[SCAN] AlN (F-43m), (110) surface, 7.8 Å film: ionization potential (IP) = 5.7 eV; vs expt.: AlN (P63mc): ionisation energy = 9.5 eV (air-exposed epitaxial film, unchanged after sputter and anneal, synchrotron ARUPS)
[vdW-DF-cx] PbSnSSe (R3m), (11-20) facet, d_slab = 6.3 Å: ionization potential (IP) = 4.3 eV
[SCAN] rock-salt YbS, (001) facet, d_slab = 11.3 Å (remark: 4f levels left out): ionization potential (IP) = 5.2 eV
[HSE06@PBE] GaTeCl (Pnnm), sheet, 1 layer: ionization potential (IP) = 7.0 eV
[HSE] HfSe2, sheet: ionization potential (IP) = 6.0 eV
[GGA-PBE] ZrSSe, sheet: ionization potential (IP) = 5.8 eV
[SCAN] GaBP2 (P3m1), (11-20) facet, d_slab = 5.2 Å: ionization potential (IP) = 5.6 eV
[GGA-PBE] Al4GeO8 (C2/m), (001) facet, d_slab = 15.1 Å: ionization potential (IP) = 6.6 eV
[RPBE] KAg2SbTe4 (I-42m), (100) facet, d_slab = 7.3 Å: ionization potential (IP) = 4.0 eV
[GGA-PBE] WSe2, sheet: ionization potential (IP) = 5.1 eV
[GGA-PBE] GaAl2Sb3 (P3m1), (11-20) facet, d_slab = 8.8 Å: ionization potential (IP) = 4.7 eV
[r²SCAN+rVV10] TiGe2O6 (C2), (001) facet, d_slab = 17.3 Å: ionization potential (IP) = 8.7 eV
[HSE06@PBE] GeSiO4 (I41md), (110) facet, d_slab = 6.5 Å: ionization potential (IP) = 9.9 eV
[r²SCAN] GaNbO4 (I-4m2), (100) facet, d_slab = 7.6 Å: ionization potential (IP) = 7.4 eV
[PBE+D2] Al2AsSb (P3m1), (11-20) facet, d_slab = 10.4 Å: ionization potential (IP) = 5.0 eV
[r²SCAN] ZrTiHf4S12, sheet: ionization potential (IP) = 6.5 eV
[HSE] Sb6Se2Te7 (C2/m), sheet, 1-layer-thick film: ionization potential (IP) = 5.4 eV
[r²SCAN] InGaAs2, (100) film, about 12 Å thick ({11-20} on the underlying hexagonal axes): ionization potential (IP) = 5.2 eV
[PBE+D4] KAlF4, (100) film, around 7 Å in thickness, indices relative to the ordered structure's axes: ionization potential (IP) = 9.1 eV
[GGA-PBE] ScZnInO4 (R3m), (11-20) facet, d_slab = 3.4 Å: ionization potential (IP) = 6.0 eV
[GGA-PBE] sinoite (Si2N2O), (010) facet, d_slab = 11.0 Å: ionization potential (IP) = 6.6 eV
[HSE] MgZnO2, (001) film, about 11 Å thick: ionization potential (IP) = 5.5 eV
[HSE06@PBE] PbSb2O6-type CaSb2O6 (P-31m), (11-20) facet, d_slab = 5.3 Å: ionization potential (IP) = 8.6 eV
[r²SCAN+D3(BJ)] GaAl2As3 (I-4m2), (100) facet, d_slab = 6.0 Å: ionization potential (IP) = 5.5 eV
[GGA-PBE] MoSeS, sheet: ionization potential (IP) = 5.5 eV
[LAK] SnSiO4 (P-421m), (100) facet, d_slab = 4.5 Å: ionization potential (IP) = 8.4 eV
[GGA-PBE] LiI, (001) film, around 15 angstroms thick, outermost lithium swapped out for silver: ionization potential (IP) = 5.0 eV
[DFT-LDA] α-PbO, sheet, 2L: ionization potential (IP) = 4.6 eV
[GGA-PBE] 3R-MoS2, sheet, 1-layer-thick film: ionization potential (IP) = 5.9 eV; vs expt.: MoS2 (2H monolayer, P63/mmc): ionisation energy = 6.02 eV (monolayer, UPS)
[GGA-PBEsol] Ga2NP (R3m), (11-20) facet, d_slab = 5.3 Å: ionization potential (IP) = 5.2 eV
[MS2] Pb2SSe (R-3m), (11-20) facet, d_slab = 4.3 Å: ionization potential (IP) = 4.9 eV
[HSE06@PBE] monoclinic AlNbO4, (001) facet, d_slab = 12.3 Å: ionization potential (IP) = 8.1 eV